Simulation summary

DFT-LDA predicts that TaRuCoGa (F4̄3m) (under biaxial strain of -2% in the (111) plane) has a volume of 13 Å3/atom.
DFT-LDA predicts that Sb₃AsSeS₂ (Cm) has a volume of 25 Å3/atom.
SevenNet-l3i5 (machine-learned potential) predicts that Zr₄GaPbC₂ (P6̄m2) has a volume of 18 Å3/atom.
Experiment gives HoBi2O4I (P4/mmm) a volume of 18.15 Å³/atom (diffraction). DFT (PBEsol) predicts that HoBi2O4I (P4/mmm) has a volume of 18 Å3/atom.
HSE06 hybrid DFT gives MgScIr₄ (F4̄3m) ([111] axis strained uniaxially by -1%) a volume of 16 Å3/atom.
BLYP+D3(BJ) gives SrCuOF (P4/nmm) a volume of 14 Å3/atom.
r2SCAN meta-GGA predicts that Si2GeSn (P2/m) (+0.5% biaxial strain in the (010) plane) has a volume of 24 Å3/atom.
r2SCAN meta-GGA gives KAg₂PCl₆ (R3) (under biaxial strain of +3% in the (0001) plane) a volume of 28 Å3/atom.
rev-vdW-DF2 gives Sn₂GeS₆ (R3̄) (P = 3 GPa) a volume of 20 Å3/atom.
rVV10 predicts that C₁₈H₁₀Cl₂O₂Se₂ (P1̄) has a volume of 11 Å3/atom.
DFT (PBEsol) gives CdMoF6 (R-3) (-1.6% biaxial strain in the (0001) plane) a volume of 15 Å3/atom.
r²SCAN+SOC gives Ta₈Si (I4/mmm) a volume of 18 Å3/atom.